Simulation summary

Crystal, Space group, System, Functional, Calculated band gap [eV], expt.
Rb6GaBAs4, C2, using the Cs6GaBAs4 cell parameters, HSE06, 1.4, -
V4Cd5O12, C2/c, using the V4Mn5O12 cell parameters, mBEEF, 0.2, -
VSn2S6, R-3, on the lattice of NbSn2S6, LDA, 0.0, -
TiCo2B4, Immm, -, revTPSS, 0.0, -
LiSn2Cl5, P1, +3% biaxial strain in the (001) plane, HSE06, 3.2, -
Hg6Se4TeS, C222, on the lattice of Cd6Se4TeS, TPSSh, 0.2, -
InGaAl8As4P6, Pm, (001) in-plane biaxial strain of +1.5%, GW (G0W0@PBEsol), 2.0, -
BaAg2SiTe3Se, Cmm2, -, HSE06, 1.0, -
Ni3Ag6Sn2Bi, P3m1, on the lattice of Ni3Cu6Sn2Bi, HSE03, 0.0, -
Pb7STe6, C2/m, -, HSE06, 1.1, -
anatase (titanium(IV) oxide), -, applied [001]–[100] shear of +3.38%, BLYP, 2.1, "unstrained TiO2 (anatase, I41/amd): band gap = 3.2 eV"
UCoP2, P4/nmm, -, LDA+SOC, 0.0, -
wurtzstannite copper zinc silicon selenide, -, external pressure of 0.5 GPa, HSE12, 2.1, "Cu2ZnSiSe4 (wurtz-stannite, Pmn21) at ambient pressure: band gap = 2.2 eV (indirect, E parallel to c, extrapolated to 0 K)"
Ba3SnO5, P-43m, using the Ba3GeO5 cell parameters, evGW0@r2SCAN, 3.0, -
Ga2Si2O7, C2/m, -, HSE06, 5.6, -
Mo4Cu3, Fmmm, -, r2SCAN+SOC, 0.0, -
VMn3Pd12, P4/mmm, -, PBEsol, 0.0, -
CsRbAg2SSe, Amm2, -, r²SCAN, 2.1, -
Ca3SiO, Pnma, (010) in-plane biaxial strain of +1%, HSEsol, 0.5, "unstrained Ca3SiO (Pnma): band gap = 0.87 eV (powder, diffuse reflectance)"
α-TeO2, P41212, +1% biaxial strain in the (001) plane, DD-RSH-CAM, 4.7, "TeO2 (P41212): optical gap = 3.69 eV (from a Tauc plot for an indirect gap, at room temperature, by diffuse reflectance, on a powder)"
CSe2, P42/mnm, -, HSE06+D3, 3.3, -
C4H20Cl6Ir2O6, P-1, at 2 GPa, HSE06+D3, 3.8, -
Cs2AgIrCl6, Fm-3m, -, HSE06, 2.2, -
C6H4ClNO2, P-1, external pressure of 1.5 GPa, LDA, 3.1, -